Simulation summary

B3LYP predicts that cubic GdB6 (gadolinium boride) (Pm-3m) has a site-resolved spin magnetic moment of Gd of 7.05 Bohr magnetons. As measured, GdB6 (Pm-3m) has an ordered moment of 6.9 μB (for Gd, neutron diffraction).
r2SCANh predicts that monoclinic double perovskite Sr2YbNbO6 has a theoretical energy gap of 3.57 eV.
BEEF-vdW gives rock-salt CaO (Fm-3m) a bulk modulus B of 101 GPa. Measurements on CaO (Fm-3m) find a bulk modulus of 112.5 GPa (adiabatic).
GGA-PBE predicts that 1T-ZrSe2 (P-3m1) has a heat of formation of -1.36 eV/atom.